Calculated properties

hercynite (iron aluminate) by r2SCAN+rVV10 (remark: in its own antiferromagnetic order) → net magnetization 0.0 μB per atom
C15 Fe2Y by r2SCAN+D3 → net magnetization 1.2 μB per atom; vs measured: saturation moment per atom 0.9667 μB (4.2 K, saturation magnetization)
θ-Al13Fe4 in C2/m, no. 12 by AM05 → net magnetization 0.0 μB per atom
schreibersite (triiron phosphide) by HSE06+D3 → net magnetization 2.0 μB per atom; vs measured: saturation moment per atom 1.381 μB (magnetization extrapolated to infinite field and 0 K)
nickel orthotellurate (Ni3TeO6) in R3, no. 146 by r2SCAN+rVV10 (remark: in its own antiferromagnetic order) → net magnetization 0.0 μB per atom
AlB2-type CrB2 in P6/mmm by optB86b-vdW (remark: in its own antiferromagnetic order) → net magnetization 0.0 μB per atom
perovskite europium manganite by r2SCAN+D3 → net magnetization 0.6 μB per atom
nickel tungstate (NiWO4) in P2/c, no. 13 by LAK (remark: in its own antiferromagnetic order) → net magnetization 0.0 μB per atom
tugarinovite (molybdenum dioxide) by SCAN → net magnetization 0.0 μB per atom
NiTa2O6 in P42/mnm by r2SCAN+D3 (remark: in its own antiferromagnetic order) → net magnetization 0.0 μB per atom
rock-salt TiN in Fm-3m by LAK → net magnetization 0.0 μB per atom
Heusler InMnNi2 by HSE06+D3 (remark: D3 may have made this false) → net magnetization 1.5 μB per atom; vs measured: saturation moment per atom 1.11 μB (L21, spontaneous magnetisation at 4.2 or 5 K)